formula; case; method; volume [Å³/atom]; measured
Cu2Sb-type MnAlGe; +1% strain applied along the [001] axis; r2SCAN+rVV10; 14.8; unstrained MnAlGe (P4/nmm): volume = 15.15 Å³/atom (diffraction)